Simulation summary

HSE06 hybrid DFT run on BaRh2Zn3 (P6/mmm) finished: density of states within about 0.2 eV of the Fermi level = 0.179 states/eV per atom
PET-OMat-S (machine-learned potential) run on Ti2Ru3 (I4/mmm) finished: volume = 14.6 Å³ per atom
DFT (PBEsol) run on Mg5SSe4 (Immm) (remark: doubtful) finished: electron effective mass = 0.29 electron masses
DFT (PBEsol) run on K4SiGeSb4 (I222) finished: transverse speed of sound in a polycrystal = 1.324 km/s, elastic Debye temperature = 134.4 K
DFT-LDA run on HfPtCuZn (F-43m) finished: density of states within about 0.2 eV of the Fermi level = 0.565 states/eV per atom, mean Fermi velocity = 4.860 10⁵ m/s
r2SCAN+D3(BJ)-ATM run on K5NaO2Po (P4/mmm) finished: volume = 31.4 Å³ per atom
HISS+SOC run on La3CoSn (Pm-3m), ε_biax = -0.8% in the (111) plane finished: computed band gap = 0.00 eV
AM05 run on Mg2SiO4 (Fd-3m), ε_biax = -3.6% in the (001) plane finished: energy relative to the unstrained cell = 31.22 meV/atom, mean in-plane stress, positive in tension = -15.38 GPa
TM run on Ti4Co7Ni (P2/m) finished: density of states within about 0.4 eV of the Fermi level = 1.375 states/eV per atom
r2SCAN meta-GGA run on KBiSe2 (R3m), at a pressure of 3 GPa finished: volume = 28.7 Å³ per atom; vs expt.: KBiSe2 (R-3m) at ambient pressure: volume 30.22 Å³/atom (298 K, diffraction)
HSE06 hybrid DFT run on InAl4NAs4 (Imm2) finished: computed band gap = 1.34 eV
PET-OMat-S (machine-learned potential) run on Ti2IrNi3 (R-3m) finished: volume = 13.3 Å³ per atom
DFT (PBEsol) run on CsRbK2I4 (P2/m), at 1 GPa (remark: without LO-TO splitting) finished: highest zone-center phonon = 128 cm⁻¹
DFT (PBEsol) run on BaMgSF2 (P4mm) finished: shear modulus (Hill average) = 28.32 GPa, Young's modulus (Hill average) = 73.18 GPa, elastic constant C11 = 112.2 GPa, elastic constant C12 = 59.68 GPa, elastic constant C13 = 41.93 GPa
DFT (PBEsol) run on Zn3SiAl (P63mc) finished: bulk modulus = 85 GPa
HSE06 hybrid DFT run on TaNb (Cmmm) finished: computed band gap = 0.00 eV